PbSi6C2Ge5 (space group R3m) by DFT-PBEsol -> heat of formation 0.33 eV atom⁻¹
Au₅Sn (space group No. 2) by HSE12 -> atomic volume 18.4 Å³ per atom; vs observed: Au5Sn (R32): volume 17.88 Å³/atom (diffraction)
KCa2InBr6 (space group R3) by B1WC -> computed minimum direct band gap 4.373 eV
Mg₂SeCl₂ (space group No. 164) by PET-OMAD-S+D3(BJ) (machine-learned potential) -> lowest optical phonon frequency at Γ (imaginary shown as negative) 101.7 cm^-1, average κ_L at 300 K 4.534 W/(m K), basal-plane (⊥ c) lattice thermal conductivity at T = 300 K 6.128 W/(m K), lattice thermal conductivity parallel to c (300 K) 1.346 W/(m K), average lattice thermal conductivity of the isotopically pure crystal at 300 K 4.630 W/(m K)
YAgS₂ (space group No. 156) by DFT-r2SCAN -> computed energy gap 2.50 eV
LaZrNi₂Ge₂ (space group No. 164) by DFT-HSE06 -> single-crystal elastic constant C33 180.7 GPa, single-crystal elastic constant C44 59.05 GPa, Poisson's ratio from the Hill-averaged bulk and shear moduli 0.260, longitudinal acoustic velocity (polycrystalline average) 5.247 km s⁻¹, shear sound speed (polycrystalline) 2.988 km s⁻¹, Debye characteristic temperature from elastic data 375.3 K
Ta5W (space group Cmmm) by DFT-r2SCAN -> DOS within ~0.4 eV of E_F 1.063 states/eV per atom, ω_max(Γ) of the simulation cell 180.4 cm^-1
Ti₃Si (space group No. 223) by SevenNet-0 (machine-learned potential) -> lowest optical phonon frequency at Γ (imaginary shown as negative) 144.3 cm^-1
NaZnCdAlSe₃S (space group No. 1) by DFT-r2SCAN (remark: doubtful) -> hole effective mass m_h* harmonically averaged over directions 0.474 m_0
Mg₈Te₇O (space group No. 156) by DD-RSH-CAM -> computed energy gap 1.80 eV
YSF (space group Pnma), -3% biaxial strain in the (001) plane by DFT-HSE06 -> computed energy gap 3.99 eV
Tl₂PbCl₆ (space group No. 164) by DFT-PBEsol -> atomic volume 28.5 Å³ per atom
Ca₂RuZn₆ (space group No. 164) by r2SCAN+rVV10+SOC -> atomic volume 17.7 Å³ per atom
CGe2Si5 (space group I-42m) by GW (G₀W₀@HSE06) -> computed minimum direct band gap 1.004 eV
LiOsF₆ (space group No. 148) by DFT-HSE06 -> lowest optical phonon frequency at Γ (imaginary shown as negative) 52.91 cm^-1
Sr₂YAgSe₄ (space group No. 10), external pressure of 8 GPa by evGW0@r2SCAN -> computed energy gap 1.60 eV
Ge3Al5 (space group Cmmm) by DFT-PBEsol (remark: doubtful) -> DOS within ~0.2 eV of E_F 0.420 states/eV per atom
V3W (space group Cmcm) by DFT-PBEsol -> electron-phonon coupling parameter 0.663, electronic mean free path at T = 300 K 3.713 nm
HfIr2Si2 (space group I4/mmm), on the lattice of HfNi2Si2 by DFT-HSE06 -> computed energy gap 0.00 eV
Mg₂LaZn₂ (space group No. 139), under biaxial strain of -1% in the (110) plane by vdW-DF2 (remark: doubtful: the differences between the cells may be largely numerical noise or rounding) -> lowest optical phonon frequency at Γ (imaginary shown as negative) 65.95 cm^-1
ordered Cs₀.₅Rb₀.₅MgCl₃ (space group No. 225) by DFT-r2SCAN -> atomic volume 25.7 Å³ per atom
Ca₂Co₂BSi (space group No. 71), under biaxial strain of -2% in the (100) plane by DFT-HSE06 -> computed energy gap 0.00 eV
SrPbF6 (space group R-3) by SevenNet-l3i5 (machine-learned potential) (remark: without LO-TO splitting) -> highest-frequency Γ mode without LO–TO splitting 495 cm^-1
Ca5B3O9F (space group Cm), -1.5% uniaxial strain along [010] by r2SCAN+D3(BJ) -> ε_∞ (isotropic average) 2.793, directionally averaged long-wavelength refractive index 1.671